Computed values

According to DFT-r2SCAN, Ta3Ni4 (I4/mmm) has a mean atomic volume of 13.7 Å3/atom.
According to r2SCAN+D3(BJ), Sc5Ag4Li (P4/mmm, No. 123) has a mean atomic volume of 19.7 Å3/atom.
According to DFT-PBEsol, BeMg3S2Se2 (R3m, No. 160) (biaxially strained by -2.25% in the (10-10) plane) has a mean atomic volume of 21.7 Å3/atom.
According to DFT-HSE06, Ta4V2Ge5 (Ibam, No. 72) has a mean atomic volume of 15.3 Å3/atom.
According to rev-vdW-DF2, Pb2BiTaO6 (C2/m, No. 12) (biaxially strained by -2% in the (100) plane) has a mean atomic volume of 15.1 Å3/atom.
According to DFT (LDA), BaSe (P63/mmc, No. 194) has a mean atomic volume of 33.9 Å3/atom. In experiments on BaSe (Fm-3m), the volume is 35.94 Å³/atom (diffraction).
At the DFT-PBEsol level, pyrochlore Y2Mo2O7 (under 10 GPa pressure) shows a mean atomic volume of 11.6 Å3/atom. Experiment gives Y2Mo2O7 (Fd-3m) at ambient pressure a volume of 12.17 Å³/atom (diffraction).
At the DFT-HSE06 level, LiAgScAlSe4 (Ama2, No. 40) shows a mean atomic volume of 25.7 Å3/atom.
At the DFT-r2SCAN level, SrF2 (P4/nmm, No. 129) shows a mean atomic volume of 15.0 Å3/atom. As measured, SrF2 (Fm-3m) has a volume of 16.26 Å³/atom (diffraction).
At the DFT-r2SCAN level, In2WBr6 (Fm-3m, No. 225) shows a mean atomic volume of 30.5 Å3/atom.
According to r2SCAN-L, Sr2Au6In (Fm-3m, No. 225) (under 1.5 GPa pressure) has a mean atomic volume of 23.9 Å3/atom.
According to DFT (LDA), Sn2Ge5Se7 (R-3m, No. 166) has a mean atomic volume of 22.9 Å3/atom.
According to r2SCAN+D3(BJ), BaB2PbO6 (R-3, No. 148) has a mean atomic volume of 13.6 Å3/atom.
According to DFT-r2SCAN, Al4B2As5Sb (P3m1, No. 156) has a mean atomic volume of 20.8 Å3/atom.
At the PET-MAD-S 1.6 (machine-learned potential) level, MgSiCl6 (R-3) shows a mean atomic volume of 21.1 Å3/atom.
At the DFT-r2SCAN level, SnNi2SeS2 (C2/m, No. 12) shows a mean atomic volume of 17.9 Å3/atom.
According to MACE-MPA-0 (machine-learned potential), A15 Ta3Sn (under 8 GPa pressure) has a mean atomic volume of 17.9 Å3/atom. When Ta3Sn (Pm-3n) at ambient pressure is measured, the volume is 18.36 Å³/atom (diffraction).
According to r2SCAN+D3(BJ), Sr3Bi2Se4Te2 (R-3m, No. 166) has a mean atomic volume of 31.7 Å3/atom.
At the PET-MAD-S 1.6+D3(BJ) (machine-learned potential) level, YInCl6 (C2/c, No. 15) shows a mean atomic volume of 28.3 Å3/atom.
According to DFT-r2SCAN, LaB6 (Pm-3m, No. 221) has a mean atomic volume of 10.2 Å3/atom. As measured, LaB6 (Pm-3m) has a volume of 10.26 Å³/atom (diffraction).
At the r2SCAN+D3(BJ) level, C24H12B2N4S4 (P-1, No. 2) (under 0.5 GPa pressure) shows a mean atomic volume of 11.7 Å3/atom. Experimentally, C24H12B2N4S4 (P-1) at ambient pressure has a volume of 12.65 Å³/atom (173 K, diffraction).
At the PET-OMat-S (machine-learned potential) level, LiNi2As2 (I4/mmm, No. 139) shows a mean atomic volume of 15.6 Å3/atom.
At the DFT-PBEsol level, PrAlH6 (R-3m, No. 166) shows a mean atomic volume of 8.7 Å3/atom.
According to SevenNet-0 (machine-learned potential), Y5CSe4 (I4/m, No. 87) has a mean atomic volume of 22.8 Å3/atom.